According to GGA-PBE, Sn2GeSiO8 (Imm2) (-1.2% biaxial strain in the (001) plane) has a reciprocal of the direction-averaged inverse hole effective mass of 1.405 m0, a total energy per atom referenced to zero strain of 3.148 meV/atom and an average in-plane stress (σxx + σyy)/2 (tensile > 0) of -3.607 GPa. At the LDA level, LaCo5 (Cccm, #66) (-1.2% uniaxial deformation along [010]) shows an a-axis lattice constant of 4.951 Å, a b of 8.333 Å, a unit cell dimension c of 7.648 Å, a calculated density of 9.126 g cm⁻³, an average distance from each atom to its closest neighbor of 2.413 Å and a minimum first-shell distance around La of 2.633 Å. As measured, unstrained LaCo5 (P6/mmm) has a density of 8.03 g/cm³ (approximate). According to PBE+U, Ca2WCrO6 (P21/c) has an a-axis lattice constant of 5.434 Å, a b of 5.608 Å, a unit cell dimension c of 9.518 Å and a lattice parameter β (conventional cell) of 124.7 °. Experiment gives it a = 5.39, b = 5.45 Å (polycrystal, powder X-ray diffraction, on the paper's own axes). At the GGA-PBEsol level, Li4NbO4 (I4/m, #87) (+3% uniaxial deformation along [100]) shows a unit cell dimension c of 3.244 Å, a calculated density of 3.197 g cm⁻³, an average distance from each atom to its closest neighbor of 1.929 Å, a minimum first-shell distance around Nb of 1.937 Å, a largest Nb–ligand distance in the first coordination shell of 1.939 Å and a mean strain normal to the load axis of -0.993 %. According to LDA, Pb2SSe (P4/nmm) has a softest optical mode frequency at q = 0 (negative if unstable) of 17.06 cm-1. At the HSE level, Nb2O5 (Pbam, #55) ((001) biaxial strain, ε = -0.75%) shows a calculated direct band gap of 3.924 eV. When unstrained Nb2O5 (orthorhombic, Pbam) is measured, the band gap is 3.5 eV. At the GGA-PBE level, NiTi2 (Fm-3m, #225) (remark: doubtful) shows an average Fermi velocity of 1.959 10⁵ m/s. According to rev-vdW-DF2, V2WHf2C5 (R-3m, #166) has a cell volume per atom of 10.5 Å³ per atom.